DFT results

Ag2AlGaSe4 (I-4), +1.6% biaxial strain in the (001) plane, other dimensions held by DFT (r2SCAN) → calculated smallest direct gap 1.194 eV
TiVMo2N4 (P3m1), on the lattice of ZrVMo2N4 by DFT-LDA → density of electronic states g(E) within roughly 0.2 eV on either side of the Fermi level 0.498 states/eV per atom
Ba$_{2}$CuO$_{7}$Si$_{2}$ (P$\bar{4}$2$_{1}$m) by hybrid DFT (HSE06) → average volume per atom 15 Å^3/atom [measured: volume = 15.19 Å³/atom (diffraction)]
intermetallic Rh$_{2}$CuAl$_{4}$ (I4/mmm) by hybrid DFT (HSE06) → ΔH$_{f}$ -0.5 eV per atom